Formula, Space group, Functional, Result, lab value
L10 PtFe, "P4/mmm, tetragonal", r²SCAN, formation energy from the elements -0.34 eV/atom, formation enthalpy -45.9 kJ/mol (give or take 0.02)
sodium β-alumina (Al₁₁NaO₁₇), -, rVV10, bulk modulus 150 GPa, bulk modulus 150 GPa (β-Al2O3)
PtHg, P4/mmm, vdW-DF2, formation energy from the elements 0.26 eV/atom, -
C15 ZrMo2, Fd-3m, BLYP, G_iso 46.0 GPa; orientation-averaged Young's modulus 127 GPa; isotropic Poisson's ratio 0.378; second-order elastic constant C11 224 GPa; second-order elastic constant C12 148 GPa; second-order elastic constant C13 148 GPa, shear modulus 66.1 GPa (longitudinal and transverse sound velocities)
rock-salt SnTe, Fm-3m, r2SCAN+D3, G_iso 31.9 GPa; orientation-averaged Young's modulus 77.8 GPa; isotropic Poisson's ratio 0.219; second-order elastic constant C11 136 GPa; second-order elastic constant C12 1.2 GPa; second-order elastic constant C13 1.2 GPa, "shear modulus 20.8 GPa (isotropic average of measured elastic constants), Young's modulus 51.2 GPa (ultrasonic pulse echo), Poisson's ratio 0.3 (ultrasonic pulse echo), C11 112.5 GPa (298 K), C12 2.1 GPa (cubic, 293 K)"
cubic perovskite TiBaO₃, -, optB88-vdW, mean atomic volume 12.9 Å³ per atom, volume 12.89 Å³/atom (diffraction)
cubic AlHfAu₂, "Fm3̄m, cubic", OFR2, mean atomic volume 17.5 Å³ per atom, -
hexagonal Cu₂La, "P6/mmm, hexagonal", PBE, mean atomic volume 21.0 Å³ per atom, volume 20.81 Å³/atom (diffraction)